DFT results

Q: What does DFT (PBEsol) give for VO2 (Fm-3m) (remark: doubtful)?
A: The min. optical phonon freq. at Γ (imag. as negative) is -71.06 1/cm.

Measurements on Ta (Im-3m) find a shear modulus of 69.2 GPa (bcc), a Young's modulus of 186 GPa (wire), a C11 of 266 GPa (single crystal, 298 K, ultrasonic pulse superposition) and a C12 of 160.8 GPa (single crystal, 300 K).
Q: What does SCAN give for Ta (Im-3m)?
A: The density of electronic states g(E) within roughly 0.2 eV on either side of the Fermi level is 1.276 states/eV per atom, the average band velocity magnitude at EF is 6.389 10⁵ m/s, the Hill-averaged shear modulus GH is 59.89 GPa, the VRH-averaged elastic modulus E is 164.2 GPa, the second-order elastic constant C11 is 295.4 GPa and the second-order elastic constant C12 is 170.1 GPa.

Q: What does DFT-LDA give for a two-dimensional structure of Zr4Se3S3Te2?
A: The calculated Eg is 0.00 eV.

Task: estimate the MACE-MPA-0 (machine-learned potential) result for SiSbBr (P3m1) (remark: doubtful: it includes the strain energy of another functional's geometry).
Answer: ΔHf 0.05 eV per atom

Task: estimate the bond-order (force field) result for ordered Cd0.5Zn0.5Te (R3m) ((0001) in-plane biaxial strain of +1%) (remark: without LO-TO splitting).
Answer: highest Γ-point phonon frequency 223 1/cm

Task: estimate the DFT (PBEsol) result for NbNi4 (I4/m).
Answer: theoretical density 9.376 g cm⁻³, average nearest-neighbor distance 2.491 Å, length of lattice vector a 5.727 Å, lattice parameter c 3.538 Å and Nb-site bond length averaged over the 12 nearest neighbours 2.556 Å

Task: estimate the mBJ result for Al4P2AsSb (Cm) (remark: doubtful).
Answer: hole effective mass (harmonic mean over directions) 0.332 m_0

Task: estimate the PET-MAD-S 1.6 (machine-learned potential) result for VTiGeSi3 (C2).
Answer: min. optical phonon freq. at Γ (imag. as negative) 156.0 1/cm

Q: What does DFT-LDA give for Zr2NCl (P-6m2) (+2.4% biaxial strain in (0001), no Poisson relaxation)?
A: The density of electronic states g(E) within roughly 0.2 eV on either side of the Fermi level is 0.442 states/eV per atom and the average band velocity magnitude at EF is 3.550 10⁵ m/s.

Q: What does PET-OMat-S (machine-learned potential) give for Hf2ZrCN2 (Imm2)?
A: The Hill-averaged shear modulus GH is 152.9 GPa, the VRH-averaged elastic modulus E is 377.9 GPa, the isotropic Poisson ratio (VRH) is 0.236, the longitudinal wave velocity of the polycrystalline aggregate is 6.302 km s⁻¹, the polycrystalline shear wave velocity is 3.705 km s⁻¹ and the Debye temperature ΘD from the average sound velocity is 532.1 K.

Task: estimate the MACE-MPA-0 (machine-learned potential) result for MnFe2Ni9 (P4/mmm) (-1% biaxial strain in the (001) plane).
Answer: atomic volume 11.1 A^3/atom

Task: estimate the DFT (PBE) result for WNiAu (P6_3/mmc).
Answer: atomic volume 14.5 A^3/atom

In experiments on unstrained KHAs2O6 (P21/c), the volume is 13.29 Å³/atom (293 K, diffraction).
Q: What does PET-OMat-S (machine-learned potential) give for KHAs2O6 (P21/c) (+2.4% biaxial strain in the (100) plane)?
A: The atomic volume is 14.5 A^3/atom.

Task: estimate the DFT (PBE) result for In2GaAlP4 (P-4m2).
Answer: theoretical density 3.980 g cm⁻³, average nearest-neighbor distance 2.445 Å, length of lattice vector a 4.044 Å, lattice parameter c 11.49 Å and P-site bond length averaged over the 4 nearest neighbours 2.482 Å

Q: What does rev-vdW-DF2 give for Sn2PtSe6 (P-3m1) (at p = 4.5 GPa)?
A: The atomic volume is 22.6 A^3/atom.

Q: What does DFT (PBE) give for La5Co3Ga2 (I2_13)?
A: The net magnetic moment μ is 0.00 μB/atom.

Q: What does r2SCAN+D3(BJ) give for Ga4SeS3 (P3m1)?
A: The atomic volume is 22.3 A^3/atom.

Task: estimate the PBE+U result for MgFeF4 (Cmmm).
Answer: min. optical phonon freq. at Γ (imag. as negative) 72.77 1/cm

Task: estimate the GFN1-xTB (tight binding) result for Ge9SnSi2 (Cm) (uniaxial strain ε = +1.5% along [010]).
Answer: ΔE vs. the undeformed cell 1.508 meV per atom and uniaxial stress (+ tensile, − compressive) 1.290 GPa

Task: estimate the DFT (PBE) result for B27-TiB.
Answer: density of electronic states g(E) within roughly 0.2 eV on either side of the Fermi level 0.493 states/eV per atom

Q: What does DFT-LDA give for Na3OI (Pm-3m) ((001) in-plane biaxial strain of -1.2%)?
A: The ΔE vs. the undeformed cell is 1.439 meV per atom and the average in-plane stress (tensile positive) is -1.017 GPa.

Q: What does r2SCAN meta-GGA give for TaVWN3 (Amm2) (at p = 6 GPa)?
A: The longest Ta bond length in the first coordination shell is 2.183 Å and the ΔV/V0 is -1.586 %.

Q: What does DFT (PBE) give for ordered AlP0.875As0.125 (Pmm2) (remark: doubtful)?
A: The hole effective mass (harmonic mean over directions) is 0.334 m_0.

Q: What does DFT (PBEsol) give for Co2P (Pnma) (uniaxial strain ε = -2.25% along [001])?
A: The calculated Eg is 0.00 eV.